Formula  Symmetry  System  Method  Remark  Result  experiment
tetragonal Pt6SnZr  P4/mmm, tetragonal  Sb on the Sn site, 1/4 substitution  r2SCAN meta-GGA  -  substitution energy 1.08 eV  -
orthorhombic Ni10SSe3Si2  Amm2, orthorhombic  -  rev-vdW-DF2  -  density of states within about 0.4 eV of the Fermi level 0.582 states/eV per atom; energy of mixing from Ni5SiSe2 and Ni5SiS2 in the I4/mmm structure -0.481 meV/atom  -
PtNi2B  Cmcm  -  HSE06 hybrid DFT  -  calculated band gap 0.00 eV  -
tetragonal BiBr2LaO2  P4mm, tetragonal  -  GW (G0W0 from r²SCAN)  -  onset of strong absorption (10 per μm) 4.832 eV; reflectance at 589 nm 15.47 %; refractive index at 589 nm 2.296; extinction coefficient at 589 nm 0.000; refractive index at 193 nm 2.997; extinction coefficient at 193 nm 1.430  -
Fe7Si  I4/mmm  (100) surface, 9.8 Å film  r2SCAN meta-GGA  -  work function 4.84 eV  -
hexagonal Ba3O9Ru2Zr  P6_3/mmc, hexagonal  -  GGA-PBEsol  -  density of states within about 0.4 eV of the Fermi level 0.472 states/eV per atom  -
tetragonal Fe4Si4Y3  I-42m, tetragonal  Sc on the Y site, 1/9 substitution  HSE06 hybrid DFT  -  density of states within about 0.4 eV of the Fermi level 0.538 states/eV per atom  -
tetragonal AuV8  I4/mmm, tetragonal  (1 1 0) face, 6.3 Å thick film  vdW-DF3-opt1  -  calculated band gap 0.00 eV  -
orthorhombic As3LiSi2  Imm2, orthorhombic  -  r2SCAN meta-GGA  -  calculated band gap 0.36 eV  -
Zr2TaRh  P4/mmm  (110) surface, 7.0 Å film  HSE06 hybrid DFT  -  work function 4.05 eV  -
cinnabar-type mercuric selenide  -  Pb on the Hg site, 1/12 substitution  PET-OMat-S (machine-learned potential)  doubtful: it includes the strain energy of another functional's geometry  substitution energy -0.35 eV  -
MgAu2Sn  P4/mmm  neutral Mg-on-Sn antisite, 32-atom cell, from the pure elements  r²SCAN+rVV10+SOC  doubtful: it includes the strain energy of another functional's geometry  formation energy -0.93 eV  -
tetragonal MnSb2Yb  P4/nmm, tetragonal  -  GGA-PBEsol  -  largest spin moment on one atom 3.257 μB  MnSb2Yb (orthorhombic Pnma): ordered moment 3.17 μB (single crystal, for Mn, single-crystal neutron diffraction)
orthorhombic Al6NbTi5  Immm, orthorhombic  -  GGA-PBEsol  without LO-TO splitting  highest zone-center phonon frequency 331 cm⁻¹  -
rhombohedral IO6RbSr2  R-3, rhombohedral  -  r²SCAN+D3(BJ)-ATM  -  calculated widest gap near the Fermi level 3.408 eV; calculated gap between filled and empty levels 3.408 eV  -
monoclinic Pt4Si3Sr2  C2, monoclinic  neutral Pt vacancy defect (4-fold site), periodic cell with 36 atoms  AM05  doubtful: the cells may differ in a second way, such as a distortion that only some of them made, so their differences needn't come from the stated change  density of states within about 0.4 eV of the Fermi level 0.467 states/eV per atom  -